Simulation summary

SrBaZr<sub>2</sub>O<sub>6</sub> (P4/mmm) by PET-MAD-S 1.6 (machine-learned potential) => volume 14.5 Å³ per atom
NaCuZnO<sub>2</sub> (I4mm), external pressure of 7.5 GPa by DFT-PBEsol => volume 11.2 Å³ per atom
InAgO (F-43m) by DFT-PBEsol => volume 16.4 Å³ per atom
2H-CuInO<sub>2</sub> (P6<sub>3</sub>/mmc) by DFT-PBE => volume 14.5 Å³ per atom [experiment: CuInO2 (R-3m): volume 13.60 Å³/atom (diffraction)]